Calculated properties

Crystal & Space group & System & Functional & Remark & Result & lab value \\
\hline
NbMoSe2S2 & P3m1 & 4 + 4 superlattice & GFN1-xTB (tight binding) & - & V/N 18 Å³/atom & - \\
Al3Ga3P4As2 & Cm, monoclinic & superlattice with a 2 + 2 repeat & GFN1-xTB (tight binding) & - & V/N 22 Å³/atom & - \\
Sb2Se2Te & - & nanosheet, two monolayers stacked with a 180° twist, selenium above tellurium & PBE+D3(BJ) & - & computed energy gap 0.3 eV & - \\
BiSbSTe2 & - & sheet, two layers, parallel, Te over Sb & LDA & - & computed minimum direct band gap 0.595 eV & - \\
Pd & - & - & PBEsol & - & V/N 15 Å³/atom & volume = 14.71 Å³/atom (diffraction) \\
Cd2Zn2S3Te & Pmm2, orthorhombic & - & PBE+D3(BJ) & doubtful: it includes the strain energy of another functional's geometry & enthalpy of formation -0.6 eV per atom & - \\
Mn3Fe3SnGe & P3m1, trigonal & superlattice with a 2 + 2 repeat & PBEsol & - & calculated density 8.824 g cm⁻³; avg. NN distance rNN 2.470 Å; a 5.241 Å; lattice parameter c 8.287 Å; mean nearest-neighbour (NN) distance of germanium for a coordination number of 12 2.600 Å; mean nearest-neighbour (NN) distance of tin for a coordination number of 12 2.649 Å & - \\
MoTe2 & - & nanosheet & LDA & - & enthalpy of formation -0.2 eV per atom & - \\
GeSi2 & I41/amd & - & PET-OMat-S (machine-learned potential) & - & G_Hill 55.69 GPa; VRH Young's modulus 134.3 GPa; C11 159.3 GPa; C12 21.56 GPa; C13 48.09 GPa; C33 130.8 GPa & - \\
Ti2MoWSe8 & P-6m2, hexagonal & superlattice with a 1 + 1 repeat & LDA & - & computed energy gap 0.0 eV & - \\
Y3Si2F & P-4m2 & - & PET-MAD-S 1.6 (machine-learned potential) & - & enthalpy of formation -1.2 eV per atom & - \\
AlBNAs & P3m1 & - & PBEsol & - & harmonic mean of the directional hole effective masses 0.314 m_e & - \\